Computed values

* Pt2NaS3 (P6_3mc, no. 186): DFT (r2SCAN) volume 21 Å³ per atom
* Ru2VTi (P4/mmm, no. 123): DFT (r2SCAN) volume 14 Å³ per atom
* NpC (R-3m, no. 166): DFT (r2SCAN) volume 16 Å³ per atom
* BaAu4Si2 (Cmmm): DFT (r2SCAN) volume 20 Å³ per atom
* Ru2Y3Ge (P4/mmm, no. 123): DFT (r2SCAN) volume 21 Å³ per atom
* Al7Pd4Mg3 (C2/m, no. 12): DFT (r2SCAN) volume 17 Å³ per atom
* Heusler InAu2Tb: DFT (r2SCAN) volume 21 Å³ per atom [expt.: volume = 20.65 Å³/atom (diffraction)]
* In2Mg3Ca (C2/m, no. 12): DFT (r2SCAN) volume 25 Å³ per atom
* RhRuMnSi (F-43m, no. 216): DFT (r2SCAN) volume 13 Å³ per atom
* Cr2GeC (R-3m, no. 166): DFT (r2SCAN) volume 12 Å³ per atom
* Sc2Co2Ge2C (C2/m): DFT (r2SCAN) volume 14 Å³ per atom
* ScCrFe (C2/m): DFT (r2SCAN) volume 16 Å³ per atom
* 6H-Ru2SmBa3O9: DFT (r2SCAN) volume 15 Å³ per atom [expt.: volume = 14.79 Å³/atom (diffraction)]
* InCo2La2 (Immm, no. 71): DFT (r2SCAN) volume 23 Å³ per atom
* Mo2CeLaO8 (I-4, no. 82): r2SCAN+U volume 14 Å³ per atom
* Cr3CoNa3Se8 (R-3m, no. 166): DFT (r2SCAN) volume 21 Å³ per atom